Q: What does DFT-r2SCAN give for KAg$_3$CdC$_6$N$_6$ [P312, #149] ((0001) in-plane biaxial strain of +0.5%)?
A: The directionally averaged hole effective mass (harmonic mean) is 0.914 m_e, the strain energy is -0.070 meV atom⁻¹ and the mean in-plane normal stress in the tension-positive convention is 0.076 GPa.

Q: What does DFT-r2SCAN give for Nb$_8$Au [I4/mmm, #139]?
A: The cell parameter a is 9.739 Å, the unit-cell edge length c is 3.403 Å, the crystal density is 9.675 g cm⁻³, the mean nearest-neighbour distance is 2.834 Å, the min. Nb–1NN distance is 2.808 Å and the distance from niobium to the furthest atom in its first coordination sphere is 3.403 Å.

Task: estimate the optB88-vdW result for B2 InLa.
Answer: heat of formation -0.51 eV per atom

Q: What does DFT (LDA) give for AlAsSe [P21/m]?
A: The CBM effective mass is 0.27 m_e.

Task: estimate the DFT-HSE06 result for SnTaO3 [C2] (+0.8% biaxial strain in the (100) plane).
Answer: theoretical electronic band gap 0.00 eV

Task: estimate the MACE-MPA-0 (machine-learned potential) result for Ca$_6$Cd$_2$N [Fm$\bar{3}$m, #225] (+1% (111) biaxial strain, out-of-plane dimension fixed).
Answer: strain energy 1.199 meV atom⁻¹ and mean in-plane normal stress in the tension-positive convention 0.655 GPa

Task: estimate the PET-OMat-S (machine-learned potential) result for LiCrTe$_2$ [P$\bar{3}$m1, #164].
Answer: softest optical mode frequency at q = 0 (negative if unstable) 115.1 1/cm

Q: What does DFT-PBEsol give for Pb$_5$SnS$_6$ [P2/m, #10] (under an applied pressure of 4.5 GPa)?
A: The V/N is 23.7 A^3/atom.

Q: What does r2SCAN+D3(BJ) give for LuSe$_5$ [Cmcm, #63] (under an applied pressure of 1.5 GPa)?
A: The cell parameter a is 3.841 Å, the lattice constant b is 14.40 Å, the unit-cell edge length c is 11.02 Å, the crystal density is 6.209 g cm⁻³, the mean nearest-neighbour distance is 2.599 Å and the min. Se–1NN distance is 2.414 Å.

Task: estimate the DFT-r2SCAN result for In$_3$Ga$_2$BSb$_6$ [P3m1, #156] ((11$\bar{2}$0) in-plane biaxial strain of +1%).
Answer: strain perpendicular to the (11$\bar{2}$0) plane -0.741 %

Q: What does LAK give for hexagonal La$_2$O$_3$ (+2% [11$\bar{2}$0] uniaxial strain)?
A: The strain energy is 1.630 meV atom⁻¹ and the σ$_{uniaxial}$ (tensile > 0) is 1.528 GPa.

Task: estimate the MS-PBEl result for Nb2Ti3Si4 [P21/c] (remark: doubtful: it includes the strain energy of another functional's geometry).
Answer: heat of formation -0.74 eV per atom

Q: What does r2SCAN+D3(BJ) give for 3R-NbS$_2$ (+1% [11$\bar{2}$0] uniaxial strain)?
A: The V/N is 19.5 A^3/atom.

Q: What does r2SCAN+D3(BJ) give for C$_8$H$_9$NSe [P$\bar{1}$, #2] (remark: without LO-TO splitting)?
A: The maximum zone-center phonon frequency (no LO-TO splitting) is 3214 1/cm.

Task: estimate the EAM (force field) result for Ti$_5$Mo$_6$Cu [Immm, #71] (remark: without LO-TO splitting).
Answer: maximum zone-center phonon frequency (no LO-TO splitting) 295 1/cm

Task: estimate the DFT-HSE06 result for AgC$_2$N$_3$ [Pnma, #62].
Answer: theoretical direct gap E$_g$,dir 5.046 eV

Task: estimate the DFT-r2SCAN result for InGa$_2$P$_2$Sb [Imm2, #44] ((010) in-plane biaxial strain of +0.5%).
Answer: V/N 24.7 A^3/atom

Q: What does DFT-HSE06 give for Mg$_4$AuCu$_2$Al [C2/m, #12] ([100], [010] shear strain component = +1.5%)?
A: The theoretical electronic band gap is 0.00 eV.

Q: What does PET-OMat-S (machine-learned potential) give for AgMnO2 [P-1]?
A: The G$_H$ is 34.76 GPa, the aggregate Young's modulus Y (VRH) is 94.14 GPa, the VRH Poisson's ratio is 0.354, the polycrystalline longitudinal sound velocity is 5.008 km/s, the aggregate shear-wave velocity V$_S$ is 2.381 km/s and the θ$_D$ from elastic constants is 337.5 K.

Task: estimate the PET-MAD-S 1.6 (machine-learned potential) result for RbNaAg$_2$Te$_2$ [P$\bar{3}$m1, #164].
Answer: V/N 29.9 A^3/atom

Task: estimate the DFT-r2SCAN result for Cd$_2$Hg$_3$S$_2$Te$_3$ [Cm, #8].
Answer: V/N 31.2 A^3/atom

Task: estimate the DFT-PBEsol result for SrCaNb$_2$O$_6$ [Pmn2$_1$, #31] (+1.5% [010] uniaxial strain).
Answer: V/N 12.6 A^3/atom

Task: estimate the DFT-PBEsol result for HfZr$_3$Sb$_2$P$_2$ [P3m1, #156].
Answer: softest optical mode frequency at q = 0 (negative if unstable) 89.36 1/cm

Q: What does DFT-PBEsol give for L12 TiPd$_3$?
A: The heat of formation is -0.68 eV per atom.
Experimentally, TiPd3 (P63/mmc) has a formation enthalpy of -260 kJ/mol.

Q: What does optPBE-vdW give for HfVMo$_2$N$_4$ [P3m1, #156] (remark: doubtful: the average over energy may be far from the value at the Fermi level itself, and can even change the other way)?
A: The electronic density of states near the Fermi level (within about 0.2 eV) is 0.475 states/eV per atom.

Q: What does r2SCAN+D3(BJ) give for In$_2$S$_2$Te [R3m, #160] (-0.75% [0001] uniaxial strain)?
A: The cell parameter a is 3.918 Å, the unit-cell edge length c is 28.28 Å, the crystal density is 5.582 g cm⁻³, the mean nearest-neighbour distance is 2.712 Å, the min. Te–1NN distance is 2.822 Å and the distance from tellurium to the furthest atom in its first coordination sphere is 2.822 Å.

Task: estimate the DFT-PBEsol result for Zn$_2$HfSe$_4$ [I$\bar{4}$2m, #121].
Answer: softest optical mode frequency at q = 0 (negative if unstable) 56.98 1/cm

Task: estimate the rVV10 result for C4H4GaI3N2 [P-1] (-3.6% biaxial strain in the (010) plane, other dimensions held) (remark: doubtful).
Answer: directionally averaged hole effective mass (harmonic mean) 1.561 m_e

Q: What does DFT-r2SCAN give for BaHOI [P6$_3$mc, #186]?
A: The K$_0$ is 27 GPa.

Q: What does evGW0@r2SCAN give for MgHg$_3$S$_4$ [R3m, #160]?
A: The theoretical direct gap E$_g$,dir is 0.787 eV.

Q: What does HSEsol give for Ir$_2$Si [I4/mmm, #139] (cell parameters taken from Pt$_2$Si)?
A: The electronic density of states near the Fermi level (within about 0.2 eV) is 0.583 states/eV per atom and the average v$_F$ is 8.528 10⁵ m/s.

Q: What does optPBE-vdW give for LaPd$_2$Al$_2$ [P4/nmm, #129] (+1.5% (001) biaxial strain, out-of-plane dimension fixed)?
A: The electronic density of states near the Fermi level (within about 0.2 eV) is 0.714 states/eV per atom, the strain energy is 5.072 meV atom⁻¹ and the mean in-plane normal stress in the tension-positive convention is 2.666 GPa.